DFT results

| formula | symmetry | system | method | result | experiment |
|---|---|---|---|---|---|
| CoNiSi2 | P21 | under uniaxial strain of -3% in the [100] direction | revPBE | N(E) within ~0.2 eV of E_F 0.393 states/eV per atom | - |
| YScTa2O8 | P2 | (001)-plane biaxial strain: +0.5% | PBEsol | ΔE vs. the undeformed cell 0.364 meV per atom; mean in-plane stress (negative in compression) 1.263 GPa | - |
| TiMoTe4 | P21/m | -1.5% biaxial strain in the (001) plane | PBE+D3(BJ) | N(E) within ~0.4 eV of E_F 0.458 states/eV per atom; ΔE vs. the undeformed cell 4.679 meV per atom; mean in-plane stress (negative in compression) -1.731 GPa | - |
| rutile SnO2 | P42/mnm | +3% uniaxial strain along [001], other dimensions held | rigid-ion Morse (force field) | frequency of the lowest Γ-point optical mode (negative values denote imaginary frequencies) 166.5 cm-1 | - |
| InGa2AlAs4 | P-4m2 | - | PBEsol | cell volume per atom 24 A^3/atom | - |
| IrRhCo2 | Cm | - | PBEsol | cell volume per atom 12 A^3/atom | - |
| K2AgBi | Cmcm | - | GLLB-SC | electron band mass 0.21 m_0 | - |
| cubic CsPbCl3 | Pm-3m | - | SCAN | Hill-averaged shear modulus G_H 11.10 GPa; Young's modulus E in the Hill approximation 29.30 GPa; single-crystal elastic constant C11 63.45 GPa; single-crystal elastic constant C12 8.81 GPa; single-crystal elastic constant C44 5.45 GPa | shear modulus 5.67 GPa (cubic perovskite, single crystal, 323 K, isotropic Hill average from single-crystal elastic constants, ultrasonic pulse), C44 5.04 GPa (by ultrasound) |
| RbScH4 | I-4m2 | - | PBEsol | cell volume per atom 16 A^3/atom | - |
| HfSSe | P3m1 | - | LDA | frequency of the lowest Γ-point optical mode (negative values denote imaginary frequencies) 109.6 cm-1 | - |
| RhCoAl2 | P4/mmm | - | LDA | magnetic moment per atom 0.0 μ_B/atom | - |
| hydrogen | Cmce | - | GW (G0W0@PBE) | computed E_g 15.0 eV | H2 (solid, P63/mmc): optical gap 11.1 eV (solid hydrogen, absorption edge, approximate) |
| La2PtO4 | I4/mmm | - | PBEsol | formation energy -2.3 eV per atom | - |
| Li2Zn2PAs | R3m | (0001)-plane biaxial strain: +3.6% | AM05 | cell volume per atom 17 A^3/atom | - |
| palladium | - | - | PBE | N(E) within ~0.2 eV of E_F 2.234 states/eV per atom; average Fermi velocity 2.743 10⁵ m/s; Hill-averaged shear modulus G_H 42.79 GPa; Young's modulus E in the Hill approximation 118.3 GPa; single-crystal elastic constant C11 199.9 GPa; single-crystal elastic constant C12 152.3 GPa | shear modulus 48.1 GPa (293 K), Young's modulus 113 GPa (fcc), C11 234 GPa, C12 176 GPa (single crystal, 300 K) |
| MnZnTi2O6 | R3 | - | PET-OMat-S (machine-learned potential) | cell volume per atom 11 A^3/atom | - |